| Crystal | Symmetry | Case | Functional | Remark | Result | lab value |
|---|---|---|---|---|---|---|
| K2TiCl2I4 | C2/m, No. 12 | on the lattice of K2HfCl2I4 | r²SCAN+D3(BJ)-ATM | without LO-TO splitting | highest Γ-point phonon frequency 360 cm⁻¹ | - |
| TaNbCo3Ag | R3m, No. 160 | on the lattice of TaNbCo3Cu | LDA | - | DOS near EF (about ±0.2 eV) 1.018 states/eV per atom | - |
| GaPTe3Se | P1 | - | MS0 | - | atomic volume 32 Å³ per atom | - |
| LaRu2SiAs | I4mm, No. 107 | -1% biaxial strain in the (001) plane | PBEsol | without LO-TO splitting | highest Γ-point phonon frequency 388 cm⁻¹ | - |
| scandium orthovanadate (ScVO4) | P2/c, No. 13 | - | HSEsol | - | theoretical minimum direct band gap 3.513 eV | ScVO4 (I41/amd): optical gap 3.49 eV (77 K, lowest band of the luminescence excitation spectrum) |
| LiBaSeH | P4/nmm, No. 129 | - | mBEEF | - | me* 0.44 m_0 | - |
| Ti3Mo2Rh | P4/mmm, No. 123 | - | PBEsol | - | formation energy from the elements -0.4 eV atom⁻¹ | - |
| CrMoPt8 | P4/m, No. 83 | - | PBEsol | without LO-TO splitting | highest Γ-point phonon frequency 212 cm⁻¹ | - |
| Pt3Se8 | R-3, No. 148 | - | r2SCAN | - | minimum optical phonon frequency ω_min at the Γ point (imaginary modes negative) 38.32 cm⁻¹ | - |
| Rb2TeBr4I2 | C2/m | - | r2SCAN | - | minimum optical phonon frequency ω_min at the Γ point (imaginary modes negative) 23.08 cm⁻¹; average ε∞ 4.054; isotropically averaged refractive index n(λ → ∞) 2.014 | - |
| Rb2LiIrO6 | Fm-3m, No. 225 | - | HSE06 | - | theoretical electronic band gap 1.2 eV | - |
| zinc monoselenide (ZnSe) | - | +2.25% uniaxial strain along [110], other dimensions held | DD-RSH-CAM | - | theoretical electronic band gap 2.8 eV | unstrained ZnSe (F-43m): band gap 2.7 eV (bulk) |
| CaTl2Cl4 | C2/m, No. 12 | - | PBEsol | - | formation energy from the elements -1.6 eV atom⁻¹ | - |
| In2PtAg | P4/mmm, No. 123 | - | optB88-vdW | doubtful | average Fermi velocity 7.777 10⁵ m/s | - |
| NaLiTeO4 | I-4, No. 82 | +2.4% uniaxial strain along [110], other dimensions held | r2SCAN | without LO-TO splitting | highest Γ-point phonon frequency 792 cm⁻¹ | - |
| ordered Mg0.8Zn0.2Se | I-4m2, No. 119 | - | PBEsol | - | minimum optical phonon frequency ω_min at the Γ point (imaginary modes negative) 47.52 cm⁻¹; average ε∞ 5.179; average κL at room temperature 10.80 W/(m K); κph(300 K) perpendicular to the c axis 12.12 W/(m K); mean κ_lat of the monoisotopic crystal at room temperature 11.36 W/(m K); isotropically averaged refractive index n(λ → ∞) 2.276 | - |
| ZrMo2N | P4/nmm | - | PET-MAD-S 1.6 (machine-learned potential) | - | formation energy from the elements -1.0 eV atom⁻¹ | - |
| AuCaBi | F-43m | - | PBEsol | - | atomic volume 27 Å³ per atom | volume 26.80 Å³/atom (diffraction) |
| CoPt3Si8 | Cmmm, No. 65 | - | PET-OMat-S (machine-learned potential) | - | minimum optical phonon frequency ω_min at the Γ point (imaginary modes negative) 52.58 cm⁻¹ | - |
| Sr6Al4As5P3 | P1, No. 1 | - | r²SCAN+D3(BJ)-ATM | - | average ε∞ 7.706; isotropically averaged refractive index n(λ → ∞) 2.776 | - |
| AgZnVSO3 | P1, No. 1 | - | PBEsol | - | atomic volume 16 Å³ per atom | - |
| Cs2CaO2 | P-3m1, No. 164 | - | HLE16 | - | mh* (harmonic average over directions) 7.114 m_0 | - |
| ScPt2Ni | Cmmm, No. 65 | - | MS-B86bl | - | DOS near EF (about ±0.4 eV) 0.520 states/eV per atom; spin polarisation of the electronic states near the Fermi level -45.11 %; largest local magnetic moment (spin contribution) 0.570 Bohr magnetons | - |
| MnCoPtNi | Pmmm, No. 47 | +1.5% biaxial strain in the (001) plane | HSE06 | - | DOS near EF (about ±0.2 eV) 0.264 states/eV per atom; spin polarisation of the electronic states near the Fermi level -36.38 %; largest local magnetic moment (spin contribution) 4.234 Bohr magnetons; ΔE vs. the undeformed cell 2.944 meV per atom; average in-plane normal stress (+ tensile, − compressive) 2.218 GPa | - |